When CaMo2O4 in Fd-3m is calculated with PBEsol+U (remark: without LO-TO splitting), the highest zone-center phonon frequency is 571 cm-1.
We ran r2SCAN+rVV10 on Ca5As4 in Cmce (remark: without LO-TO splitting) and found that its highest zone-center phonon frequency is 248 cm-1.
We ran r2SCAN meta-GGA on MgAgAs-type LuNiSb (remark: without LO-TO splitting) and found that its highest zone-center phonon frequency is 189 cm-1.
We ran r2SCAN+rVV10 on K₄ZnP₂ in R3̄m (remark: without LO-TO splitting) and found that its highest zone-center phonon frequency is 423 cm-1. Measurements on it find a highest zone-centre phonon of 415 cm⁻¹ (powder, far-infrared absorption).
When Rb₃Mo₂Cl₉ in P6₃/mmc is calculated with r2SCAN+U+rVV10 (remark: without LO-TO splitting), the highest zone-center phonon frequency is 351 cm-1.
When SrZnSn in P6₃/mmc is calculated with r2SCAN meta-GGA (remark: without LO-TO splitting), the highest zone-center phonon frequency is 193 cm-1.
When CoIn₂GeO₆ in R3 is calculated with r2SCAN+U (remark: without LO-TO splitting), the highest zone-center phonon frequency is 659 cm-1.
We ran r2SCAN meta-GGA on Ca₃LaP₃ in P2₁3 (remark: without LO-TO splitting) and found that its highest zone-center phonon frequency is 300 cm-1.
We ran r2SCAN meta-GGA on AlB₁₂C₂ in Cm (remark: without LO-TO splitting) and found that its highest zone-center phonon frequency is 1184 cm-1.
When BaInAlTe₄ in P4/nbm is calculated with r2SCAN+rVV10 (remark: without LO-TO splitting), the highest zone-center phonon frequency is 318 cm-1.
When Mo3Te4Se2 in P-6m2 is calculated with r2SCAN+rVV10 (remark: without LO-TO splitting), the highest zone-center phonon frequency is 336 cm-1.
We ran r2SCAN meta-GGA on lonsdaleite silicon (remark: without LO-TO splitting) and found that its highest zone-center phonon frequency is 513 cm-1. In the lab, Si (P63/mmc) shows a highest zone-centre phonon of 516 cm⁻¹ (4-layer polytype, powder, Raman at room temperature).
When ZnTe in F-43m is calculated with r2SCAN+rVV10 (remark: without LO-TO splitting), the highest zone-center phonon frequency is 181 cm-1. When ZnTe (F-43m) is measured, the highest zone-centre phonon is 177 cm⁻¹ (zinc blende, single crystal, 300 K, off-resonance Raman).
When kieserite-type MnSeO₄·H₂O is calculated with r2SCAN+U (remark: without LO-TO splitting), the highest zone-center phonon frequency is 3323 cm-1.
When BiMnO(PO4) in P21/c is calculated with r2SCAN+U (remark: without LO-TO splitting), the highest zone-center phonon frequency is 1101 cm-1.
We ran r2SCAN meta-GGA on gadolinium iodate in P2₁/c (remark: without LO-TO splitting) and found that its highest zone-center phonon frequency is 871 cm-1.
When MgGa₂I₈ in C2/m is calculated with r2SCAN+rVV10 (remark: without LO-TO splitting), the highest zone-center phonon frequency is 250 cm-1.
When NbS₂Br₂ in P1̄ is calculated with r2SCAN+rVV10 (remark: without LO-TO splitting), the highest zone-center phonon frequency is 595 cm-1.
When Cs₂H₆TeO₆Cl₂ in P2₁/c is calculated with r2SCAN meta-GGA (remark: without LO-TO splitting), the highest zone-center phonon frequency is 3478 cm-1.
We ran r2SCAN meta-GGA on beta-iron disilicide (remark: without LO-TO splitting) and found that its highest zone-center phonon frequency is 526 cm-1.
When CdSnF₆ in R3̄ is calculated with r2SCAN meta-GGA (remark: without LO-TO splitting), the highest zone-center phonon frequency is 603 cm-1.
We ran r2SCAN+U on BiCoF₅ in C2/c (remark: has imaginary modes; without LO-TO splitting) and found that its highest zone-center phonon frequency is 520 cm-1.
We ran r2SCAN+rVV10 on Sr5As3F in I4/mcm (remark: without LO-TO splitting) and found that its highest zone-center phonon frequency is 311 cm-1.
We ran r2SCAN meta-GGA on LiZnBO₃ in P1̄ (remark: has imaginary modes; without LO-TO splitting) and found that its highest zone-center phonon frequency is 1332 cm-1.